Calculated properties

hybrid DFT (HSE06) predicts that Na4RaP2 (R-3m) (-2% [1-100] uniaxial strain) has a volume of 25.9 Å³/atom.
DFT (r2SCAN) predicts that tI16-B2CO has a low-frequency dielectric constant of 13.2.
DFT (LDA) gives Ti2FeH2 (I4/mmm) a minimum optical phonon frequency ω_min at the Γ point (imaginary modes negative) of 191.6 1/cm.
SevenNet-l3i5+D3(BJ) (machine-learned potential) gives In4AlGaP2As4 (Cm) an E_f of -0.23 eV/atom.
DFT (r2SCAN) predicts that ordered Cd0.75Zn0.25S0.75Te0.25 (P3m1) has a lattice parameter a of 4.177 Å, a cell parameter along the c axis of 13.83 Å, a density of 4.979 g/cm³, an average nearest-neighbor distance of 2.508 Å, a shortest bond length from Zn to its first coordination sphere of 2.328 Å and a longest center-to-vertex distance in the Zn coordination polyhedron of 2.490 Å.
DFT (PBEsol) gives ordered ScMoSn0.75Ge0.25 (I4mm) a volume of 19.1 Å³/atom.
SCAN+rVV10 gives CdZn2SeTe2 (P2) (-1.2% [010] uniaxial strain) a volume of 25.1 Å³/atom.
rVV10 gives InSbSSe2 (P3m1) (remark: without LO-TO splitting) a highest Γ-point phonon frequency of 207 1/cm.
DFT (r2SCAN) gives BaIr2Cu (R3m) a density of 10.69 g/cm³, an average nearest-neighbor distance of 2.660 Å, a lattice parameter a of 4.360 Å, a cell parameter along the c axis of 16.57 Å and an average nearest-neighbor distance at the 6-coordinate Cu site of 2.571 Å.
BLYP gives Pb3Si (Pmma) an E_f of 0.25 eV/atom.
DFT (PBEsol) predicts that LuGa2Ge2 (I4/mmm) (at the lattice parameters of LaGa2Ge2) has an electronic density of states near the Fermi level (within about 0.2 eV) of 0.395 states/eV per atom, a polarization-averaged intraband plasma energy of 7.226 eV, a Drude ħω_p (ab-plane component) of 8.309 eV, a Drude ħω_p (c-axis component) of 4.309 eV, a directionally averaged resistivity–mean free path product of 10.38 10⁻¹⁶ Ω m² and a basal-plane ρλ of 8.180 10⁻¹⁶ Ω m².
As measured, unstrained MgSiP2 (chalcopyrite, I-42d) has a band gap of 2.34 eV (UV-vis-NIR transmittance). hybrid DFT (HSE06) predicts that chalcopyrite MgSiP2 (I-42d) (+2.25% shear strain between [100] and [001]) has a calculated Eg^dir of 1.967 eV.
vdW-DF3-opt2 predicts that ordered In0.25Ga0.75As (Pmm2) has a volume of 24.3 Å³/atom.
DFT (r2SCAN) predicts that BaAgZn2Ga (Imm2) (at a pressure of 1 GPa) has an electronic density of states near the Fermi level (within about 0.2 eV) of 0.420 states/eV per atom.
DFT (LDA) gives AuPt2Sn (P4/mmm) an E_f of -0.24 eV/atom.
EAM (force field) predicts that TaAl2W6Ti3 (Imm2) (remark: doubtful: it relaxed to a cell whose proportions differ from the given one's by over 8%) has a volume of 16.8 Å³/atom.